Simulation summary

| formula | symmetry | system | experiment | theory | remark | highest zone-center phonon [cm⁻¹] |
|---|---|---|---|---|---|---|
| InGaN2 | #156 | +1.5% (0001) biaxial strain, out-of-plane dimension fixed | - | LDA | without LO-TO splitting | 642 |
| rock-salt scandium nitride | #225 | - | ScN (Fm-3m): highest zone-centre phonon 340.7 cm⁻¹ (film, spectroscopic ellipsometry) | PBE | without LO-TO splitting | 282 |
| rock-salt lanthanum monotelluride | - | - | - | PET-MAD-S 1.6 (machine-learned potential) | without LO-TO splitting | 143 |
| silver(II) oxide | #131 | (001) biaxial strain, ε = +0.75% | - | LDA | without LO-TO splitting | 509 |